Q: What does DFT (PBEsol) give for Ba2BiSbO6 (R-3) (on the lattice of Sr2BiSbO6) (remark: without LO-TO splitting)?
A: The highest zone-center phonon is 713 cm⁻¹.

Task: estimate the MACE-MPA-0 (machine-learned potential) result for BaSr₃Te₄ (P4/mmm) (remark: without LO-TO splitting).
Answer: highest zone-center phonon 126 cm⁻¹

Q: What does r2SCAN meta-GGA give for bismuth telluride (R-3c) (remark: without LO-TO splitting)?
A: The highest zone-center phonon is 126 cm⁻¹.
In the lab, Bi2Te3 (R-3m) shows a highest zone-centre phonon of 134 cm⁻¹ (single crystal, 298 K, A1g Raman mode, bulk, Raman spectroscopy).

Task: estimate the r2SCAN meta-GGA result for SrCa₂Sb₂ (P-3m1).
Answer: bulk modulus 33 GPa

Q: What does MN15 give for Ca₄AlGa₃O₁₀ (Fmm2) (remark: doubtful: it includes the strain energy of another functional's geometry)?
A: The energy of mixing from Ca2Al2O5 and Ca2Ga2O5 in the Fmmm structure is 7.884 meV/atom.

Q: What does HSE06 hybrid DFT give for Ba2ZnCd (P4/mmm)?
A: The elastic Debye temperature is 161.7 K.

Q: What does M08-HX give for La4Se3SCl4 (Pm) (+2.4% biaxial strain in the (001) plane, other dimensions held)?
A: The calculated band gap is 4.46 eV.

Task: estimate the mBJ result for In₂S₂Se (Imm2).
Answer: hole mass (harmonic mean over directions) 1.183 m_e

Q: What does HSE06 hybrid DFT give for Cd₂HgZnTe₄ (Pmm2)?
A: The volume is 33.7 Å³ per atom.

Q: What does MACE-MPA-0 (machine-learned potential) give for YRhPt (Imma)?
A: The volume is 18.6 Å³ per atom.

Q: What does PET-OMAD-S (machine-learned potential) give for Ga₃P₂As (Pmn2₁)?
A: The shear modulus (Hill average) is 42.64 GPa, the Young's modulus (Hill average) is 107.1 GPa, the Poisson's ratio (Hill average) is 0.256, the Vickers hardness (empirical estimate) is 6.439 GPa, the longitudinal speed of sound in a polycrystal is 5.331 km/s and the transverse speed of sound in a polycrystal is 3.053 km/s.

Task: estimate the r2SCAN meta-GGA result for V₂Pt₃Pd (Pmm2).
Answer: formation energy -0.53 eV per atom

Q: What does DFT-LDA give for SrCaNb₂N₂O₄ (I4mm)?
A: The calculated band gap is 1.63 eV.

Task: estimate the DFT (PBEsol) result for SrHgSn (P6₃mc) (under uniaxial strain of -2% in the [0001] direction).
Answer: density of states within about 0.2 eV of the Fermi level 0.134 states/eV per atom, energy relative to the unstrained cell 1.691 meV/atom and uniaxial stress, positive in tension -0.964 GPa

Q: What does r2SCAN meta-GGA give for TaNb₃Co₄Ge₄ (P-43m)?
A: The highest zone-centre vibration of the computed cell is 314.6 cm⁻¹ and the energy of mixing from NbCoGe and TaCoGe in the F-43m structure is -0.252 meV/atom.

Task: estimate the DFT (PBEsol) result for Sn₂Si₃C₄Ge (R3m) (at a pressure of 6 GPa) (remark: without LO-TO splitting).
Answer: highest zone-center phonon 854 cm⁻¹

Task: estimate the HSE06 hybrid DFT result for Cu3Ir4Pb2 (P-3m1).
Answer: formation energy 0.32 eV per atom

Task: estimate the optB88-vdW result for HgMg3O4 (P-4m2) (remark: without LO-TO splitting).
Answer: highest zone-center phonon 598 cm⁻¹

Q: What does GFN1-xTB (tight binding) give for InGa3P3Bi (R3m)?
A: The volume is 26.2 Å³ per atom.

Task: estimate the DFT (PBEsol) result for SrLiBi (I4₁md).
Answer: bulk modulus 30 GPa

Task: estimate the DD-RSH-CAM result for 4H-SnS2 (P63mc) (+4.5% biaxial strain in the (0001) plane, other dimensions held).
Answer: calculated band gap 2.15 eV
When unstrained SnS2 (4-layer polytype, P63mc) is measured, the band gap is 2.22 eV (optical absorption).

Task: estimate the PET-MAD-S 1.6 (machine-learned potential) result for K₂HgSiSe₄ (I-42m) (under uniaxial strain of +2.4% in the [001] direction).
Answer: energy relative to the unstrained cell 3.438 meV/atom and uniaxial stress, positive in tension 1.683 GPa

Task: estimate the rVV10 result for In₂ZrF₆ (P-3m1).
Answer: hole mass (harmonic mean over directions) 2.143 m_e, shear modulus (Hill average) 8.38 GPa, Young's modulus (Hill average) 22.20 GPa, elastic constant C11 31.50 GPa and elastic constant C12 24.04 GPa

Q: What does mBEEF give for Zr₂CSi (P6₃/mmc)?
A: The density of states within about 0.2 eV of the Fermi level is 0.348 states/eV per atom.

Task: estimate the HSE06 hybrid DFT result for AuLaO2 (R-3m) (on the lattice of AgLaO2).
Answer: calculated smallest direct gap 3.996 eV

Task: estimate the r2SCAN meta-GGA result for ZnTl₂Cl₂ (I4/mmm) (remark: doubtful).
Answer: hole mass (harmonic mean over directions) 0.780 m_e

Q: What does HSE06 hybrid DFT give for BaLu2O4 (Cmcm)?
A: The lattice constant a is 3.367 Å, the lattice constant b is 11.11 Å, the lattice constant c is 11.29 Å, the density is 8.673 g/cm³, the mean distance to the nearest neighbour is 2.274 Å and the mean distance from Ba to its 6 nearest neighbours is 2.707 Å.

Task: estimate the PET-MAD-S 1.6 (machine-learned potential) result for ScGeTe (P4/nmm).
Answer: volume 22.2 Å³ per atom

Task: estimate the HSE06 hybrid DFT result for CrRh₄CuGa₂ (P4/mmm) (at a pressure of 10 GPa).
Answer: density of states within about 0.4 eV of the Fermi level 0.250 states/eV per atom and largest spin moment on one atom 2.933 μB

Q: What does rVV10 give for In₄SeS₃ (Cm)?
A: The bulk modulus is 30 GPa.

Q: What does DFT (PBEsol) give for Ti₂Ru₃In (P4/mmm)?
A: The formation energy is -0.52 eV per atom.

Task: estimate the MS2 result for Ti₂MoGa (P4/mmm).
Answer: density of states within about 0.2 eV of the Fermi level 0.634 states/eV per atom and mean Fermi velocity 3.660 10⁵ m/s